Calculated properties

* KLaPd2O4 in P4/mmm: r2SCAN cell volume per atom 14.7 A^3/atom
* tetragonal MgV2O4 in No. 88: r²SCAN+U cell volume per atom 10.7 A^3/atom [measured: MgV2O4 (Fd-3m): volume = 10.66 Å³/atom (diffraction)]
* orthorhombic CaBiO2I in No. 63: r²SCAN+rVV10 cell volume per atom 21.2 A^3/atom
* monoclinic Si2P2S in No. 9: HSEsol cell volume per atom 19.4 A^3/atom